DFT results

Formula & Symmetry & Theory & Remark & Result & experiment \\
\hline
In$_{6}$S$_{7}$ & P2$_{1}$/m, #11 & HSEsol & - & volume per atom 23 Å³/atom & volume 22.86 Å³/atom (diffraction) \\
TaNi3 & P21/m & rVV10 & - & magnetic moment per atom 0.0 μB per atom & - \\
Tl$_{2}$CeP$_{2}$S$_{7}$ & P2$_{1}$/c, #14 & r²SCAN & - & cohesive energy (E$_{c}$) 3.88 eV per atom & - \\
CrB-type ScSi & Cmcm, #63 & PBE0 & - & ΔH$_{f}$ -0.9 eV per atom & - \\
Cs$_{3}$Sb$_{2}$Br$_{9}$ & P-3m1, #164 & r²SCANh & - & cell length a 7.976 Å; c-axis lattice parameter 9.784 Å & a = 7.896, c = 9.699 Å (trigonal layered halide perovskite, synchrotron powder XRD) \\
rock-salt TbN & - & PET-OMat, Reuss's bound at 300 K, on a structure that the potential relaxed and DFT didn't & - & incompressibility 149 GPa & bulk modulus 176 GPa (high-pressure X-ray powder diffraction to 43 GPa) \\
monoclinic CuF2 & P21/c & AM05 & - & calculated bandgap 0.5 eV & - \\
dhcp La & P63/mmc & r²SCAN+D3 & - & incompressibility 23 GPa & bulk modulus 24.3 GPa (298 K, isothermal) \\
rutile ZnF$_{2}$ & P4$_{2}$/mnm, #136 & revPBE+D3 & of the electrons alone, at long wavelengths & real part of the refractive index 1.59; linear birefringence 0.0351 & refractive index 1.497 (rutile, single crystal) \\
Li$_{2}$In$_{2}$GeSe$_{6}$ & Cc, #9 & optB86b-vdW & - & cell length a 12.775 Å; b lattice parameter 7.458 Å; c-axis lattice parameter 12.744 Å; angle between the a and c axes 110.20 deg & a = 12.723, b = 7.453, c = 12.67 Å (single crystal, 296 K, single-crystal diffraction, on the paper's own axes) \\
hexagonal TaB$_{2}$ & - & PET-OMATPES (a learned potential that was trained on r²SCAN), at its own relaxed structure and not DFT's & - & ΔH$_{f}$ -0.7 eV per atom & formation enthalpy -209.2 kJ/mol, or -0.7227 eV/atom (hexagonal, 298 K) \\
hcp Ho & - & MS2 & 4f moments left out & magnetic moment per atom 0.0 μB per atom & saturation moment per atom 10.34 μB (extrapolated to 0 K) \\